Calculated properties

1. BeZn₇Hg₈S₁₆ (space group #1): r2SCANh calculated band gap 1.4 eV
2. AcSBr (space group P21/c): HSE06 calculated band gap 4.3 eV
3. barytocalcite barium calcium carbonate: HSE06 calculated band gap 6.7 eV
4. Rb₃Se₂H (space group #14): HSE06 calculated band gap 2.3 eV
5. Cu2HgGeTe2S2 (space group C2): HSE06 calculated band gap 0.7 eV
6. gallium phosphide: HSE06+D3 calculated band gap 2.2 eV [experiment: band gap 2.26 eV (300 K)]
7. ZnBe3Te4 (space group I-42m): G0W0 with spin-orbit coupling calculated band gap 2.9 eV
8. hexagonal Gd2O2S (space group P-3m1): HSE06 calculated band gap 4.1 eV [experiment: optical gap 4.6 eV (roughly, at an unstated temperature)]